Computed values

Crystal, Symmetry, Functional, Result, expt.
hcp Y, P63/mmc, PBEsol, spin moment of yttrium 0.00 Bohr magnetons, -
cubic Laves phase YFe2, -, vdW-DF3-opt2, spin moment of yttrium 0.28 Bohr magnetons; spin moment of iron 1.75 Bohr magnetons, "ordered moment 1.77 μB (MgCu2 type, for Fe)"
YFe3, R-3m, PBEsol, spin moment of yttrium 0.23 Bohr magnetons; spin moment of iron 1.96 Bohr magnetons, "ordered moment 1.77 μB (polycrystal, for Fe, 2 K, mean over Fe sites)"
Y2Fe14B, P42/mnm, BLYP, spin moment of yttrium 0.23 Bohr magnetons; spin moment of iron 2.71 Bohr magnetons; spin moment of boron 0.17 Bohr magnetons, "ordered moment 1.95 μB (for Fe, 4c site, neutron diffraction)"